First-principles data

Formula  Space group  Case  Theory  Result  experiment
Ba$_2$Ag  Amm2  -  GGA-PBEsol  lowest q = 0 optical phonon frequency ν$_{opt}$ (minus sign if imaginary) 47.72 cm-1  -
NKN  Pm  (001)-plane biaxial strain: -2.25%, cell clamped out of plane  r²SCAN  lowest q = 0 optical phonon frequency ν$_{opt}$ (minus sign if imaginary) 99.39 cm-1; one-third of the trace of the high-frequency dielectric tensor 4.883; isotropically averaged refractive index n(λ → ∞) 2.210  Na0.5K0.5NbO3 (alloy, Amm2): refractive index 2.247 (film, at 670 nm, in the basal plane, 298 K, waveguide refractometry); unstrained KNaNb2O6 (alloy, Amm2): electronic permittivity 4.8 (99% dense, 295 K, oscillator fit to infrared reflectivity and THz spectra)
Nb2Pt3  I4/mmm  on the lattice of Hf2Pt3  GGA-PBEsol  lowest q = 0 optical phonon frequency ν$_{opt}$ (minus sign if imaginary) 27.35 cm-1  -
AlB2-type VB2  P6/mmm  -  GGA-PBEsol  lowest q = 0 optical phonon frequency ν$_{opt}$ (minus sign if imaginary) 482.5 cm-1  -